DFT results

orpiment (As2S3) | DFT (r2SCAN) | lattice constant a 4.472 Å | lattice constant b 10.093 Å | lattice constant c 12.203 Å | cell angle β 111.02 degrees; vs expt.: a = 4.22, b = 9.57, c = 11.46 Å (monoclinic layered orpiment, powder XRD, on the paper's own axes)
FeNaO2 (space group Pna21) | vdW-DF3-opt2 | lattice constant a 5.666 Å | lattice constant b 7.003 Å | lattice constant c 5.399 Å; vs expt.: a = 5.672, b = 7.136, c = 5.377 Å (diffraction, on the paper's own axes)
B2 AlCo (space group Pm-3m) | DFT (r2SCAN) | elastic constant C33 323 GPa | elastic constant C44 159 GPa | elastic constant C66 159 GPa
ZnBi2B2O7 (space group Pba2) | hybrid DFT (HSE06) (remark: of the electrons alone, at long wavelengths) | refractive index 2.00 | birefringence 0.0680